Ruddlesden–Popper Li2SrNb2O7 (Cmcm, #63) by DFT-PBEsol => volume per atom 12 A^3/atom; vs experiment: volume 11.74 Å³/atom (diffraction)
Nb2O5 (Cmmm, #65), -1% axial strain in the [001] direction by DFT-PBEsol (remark: doubtful) => directionally averaged hole effective mass (harmonic mean) 1.944 mₑ
CdGeO2 (P4mm, #99), under 1 GPa pressure by rSCAN => theoretical direct gap Eg,dir 1.473 eV
Ge2VSbTe5 (P3m1, #156), -1.5% equibiaxial strain in (0001) by DFT (LDA) => theoretical energy band gap 0.0 eV
MgZn6Se7 (R3m), +1.6% biaxial strain in the (0001) plane, other dimensions held by PBE+D3(BJ) => electron effective mass 0.10 mₑ
InSe, free-standing 2D crystal, in-plane uniaxial ε = -0.8%, ⊥ shortest lattice translation by HSE06@PBE => theoretical direct gap Eg,dir 2.129 eV
LaYO3 (P3m1, #156), +3% strain along [11-20], no Poisson relaxation by DFT-PBEsol => static εr 25; vs experiment: LaYO3 (Pnma): static permittivity 29 (film, La2O3 and Y2O3 combined 1:1)
KLaHf2O6 (I-42m, #121), -1.5% axial strain in the [001] direction by vdW-DF => volume per atom 14 A^3/atom
K3ClBr2 (P-6m2), P-6m2 order with 38% unlike pairs by DFT-PBEsol => unit-cell parameter a 4.429 Å, lattice parameter c 11.88 Å, ρ_calc 2.570 g/cm^3, average nearest-neighbor distance 3.216 Å
CdSnO2 (Pm, #6) by rev-vdW-DF2 => volume per atom 18 A^3/atom
Zn4HfSiO8 (I-4, #82) by DFT-PBEsol => ρ_calc 5.701 g/cm^3, average nearest-neighbor distance 1.833 Å, unit-cell parameter a 7.154 Å, lattice parameter c 6.784 Å, avg. NN distance at the Hf site (4 neighbors) 1.933 Å
CuZnAlSb2 (Pmmm) by DFT-PBE => volume per atom 22 A^3/atom
ZnO by PBE0@PBE => theoretical energy band gap 3.2 eV; vs experiment: band gap 3.35 eV (hexagonal)
MnS2 (Pa-3) by MACE-MPA-0 (machine-learned potential) => volume per atom 14 A^3/atom
NaSbSe2 (R-3m), on the lattice of NaAsSe2 by DFT-r2SCAN => C33 87.55 GPa, C44 40.69 GPa, Voigt-Reuss-Hill Poisson ratio ν_VRH 0.288, polycrystalline longitudinal sound velocity 4.481 km s⁻¹, polycrystalline shear wave velocity 2.446 km s⁻¹, elastic Debye temperature θD 285.4 K
Na6Cl5Br (Cmmm, #65) by rev-vdW-DF2 => volume per atom 23 A^3/atom
ordered Zn0.25Cd0.75Te (P-43m, #215) by DFT-PBEsol => ΔHf -0.4 eV atom⁻¹
B2 TiPt (Pm-3m) by DFT-PBEsol => volume per atom 16 A^3/atom; vs experiment: volume 16.26 Å³/atom (diffraction)
spinel CdCr2S4 (Fd-3m, #227), AFM, alternating (001) planes by DFT-PBE => theoretical direct gap Eg,dir 1.135 eV
NaLaSn2O6 (I-42m, #121) by DFT-PBE => ΔHf -2.1 eV atom⁻¹
TiNiAl2 (Pmc21, #26) by DFT-PBEsol => maximum first-shell Al–neighbour separation r_max 2.933 Å
Cr2AlB2 MAB phase by DFT-PBEsol => volume per atom 9 A^3/atom
SnGeSiO6 (P2, #3) by HSE06@PBE => theoretical energy band gap 4.9 eV
CoNi3Si4 (Pm, #6), under 12 GPa pressure by DFT-PBE => DOS near EF (about ±0.2 eV) 0.283 states/eV per atom